Simulation summary

With optB86b-vdW, we obtain for Ti3GeC2 (space group P63/mmc) an E_f of -0.94 eV per atom.

Calculations on manganese phosphorus trisulfide (space group C2/m) with DFT-PBEsol yield an E_f of -0.37 eV per atom.

With PBE+D3, we obtain for In2Na2GeS6 (space group Cc) an E_f of -0.79 eV per atom.

With r2SCAN+D4, we obtain for TlHgCl3 (space group Pnma) an E_f of -1.03 eV per atom.

With HSEsol, we obtain for θ-Al13Fe4 an E_f of -0.12 eV per atom.

With revPBE+D3, we obtain for EuMnO3 (space group Pnma) an E_f of -2.42 eV per atom.

With RPA, we obtain for CaAl4O7 (space group C2/c) (on the r2SCAN structure) an E_f of -3.39 eV per atom. Experiment gives it a formation enthalpy of -4004 kJ/mol, or -3.458 eV/atom (298 K).

With rVV10, we obtain for forsterite (Mg2SiO4) (space group Pnma) an E_f of -2.99 eV per atom. In the lab, it shows a formation enthalpy of -2177 kJ/mol (298 K, Kubaschewski's thermochemical tables).

Calculations on hydrophilite (calcium chloride) with PET-OMATPES (a learned potential that was trained on r2SCAN), at its own relaxed structure and not DFT's yield an E_f of -2.73 eV per atom. Measurements on it find a formation enthalpy of -795 kJ/mol (standard enthalpy, from Born-Haber cycle data).

Calculations on ThSi2-type uranium disilicide with DFT-PBEsol yield an E_f of -0.32 eV per atom. In experiments on it, the formation enthalpy is -131 kJ/mol (direct-reaction calorimetry).

Calculations on ZnMn2As2 (space group P-3m1) with r2SCAN+rVV10 yield an E_f of -0.30 eV per atom.

With OFR2, we obtain for rock salt sodium bromide an E_f of -1.64 eV per atom. Measurements on it find a formation enthalpy of -1.87 eV/atom (cubic, 298 K).

Calculations on alpha-copper indium diselenide with BLYP yield an E_f of -0.49 eV per atom. When it is measured, the formation enthalpy is -0.52 eV/atom.

With HSE06+D3, we obtain for cubic barium fluoride an E_f of -4.12 eV per atom. Experiment gives it a formation enthalpy of -1208 kJ/mol (298 K).

With revPBE+D3, we obtain for cubic titanium tetrabromide an E_f of -1.11 eV per atom. Experimentally, it has a formation enthalpy of -616.5 kJ/mol, or -1.278 eV/atom (powder, 298.15 K, calorimetry of the direct reaction of titanium with bromine).

Calculations on Ti4CdCu3O12 (space group Im-3) with r2SCAN0 yield an E_f of -2.46 eV per atom.

With DFT-PBE, we obtain for cadmium indium sulfide (space group Fd-3m) an E_f of -0.61 eV per atom.

With revPBE+D3, we obtain for A15 IrTi3 an E_f of -0.60 eV per atom.

Calculations on B19 PdTi (space group Pmma) with r2SCAN+rVV10 yield an E_f of -0.55 eV per atom.

With optB86b-vdW, we obtain for Pb2RbBr5 (space group I4/mcm) an E_f of -1.19 eV per atom.

With r2SCAN+D4, we obtain for AgTe (space group Pnma) an E_f of -0.06 eV per atom.

With DFT-r2SCAN, we obtain for PtGd (space group Pnma) an E_f of -1.28 eV per atom. Experimentally, it has a formation enthalpy of -218.6 kJ/mol (powder, direct synthesis calorimetry).

Calculations on chalcopyrite cadmium silicon arsenide (space group I-42d) with DFT-PBEsol yield an E_f of -0.10 eV per atom. Experimentally, CdSiAs2 (I-42d) has a formation enthalpy of -74.5 kJ/mol.

Calculations on BaV2O6·H2O (space group P2_12_12_1) with r2SCAN+D3 yield an E_f of -2.40 eV per atom.

Calculations on B20 manganese monosilicide with PET-OMat (a learned potential that was trained on PBE), at its own relaxed structure and not DFT's yield an E_f of -0.45 eV per atom. When it is measured, the formation enthalpy is -60.2 kJ/mol.

With vdW-DF-cx, we obtain for Co3Lu (space group R-3m) an E_f of -0.22 eV per atom.

Calculations on Cr7C3 (space group Pnma) with BEEF-vdW yield an E_f of -0.07 eV per atom. In the lab, it shows a formation enthalpy of -149.2 kJ/mol (298 K, adiabatic oxygen combustion calorimetry).

With revTPSS, we obtain for Ag5CsTe3 (space group P4_2/mnm) an E_f of -0.26 eV per atom.

Calculations on zinc aluminate spinel with PBE0 yield an E_f of -2.78 eV per atom. Experiment gives it a formation enthalpy of -2071.1 kJ/mol (cubic, 298 K).

With LAK, we obtain for zinc blende aluminum arsenide an E_f of -0.58 eV per atom. Experiment gives it a formation enthalpy of -29 kcal/mol.

With revTPSS, we obtain for skutterudite Ru4PrP12 an E_f of -0.66 eV per atom.

Calculations on alpha-BeH2 (space group Ibam) with DFT-HSE06 yield an E_f of -0.08 eV per atom. In experiments on BeH2 (phase not stated), the formation enthalpy is -4.55 kcal/mol (298 K).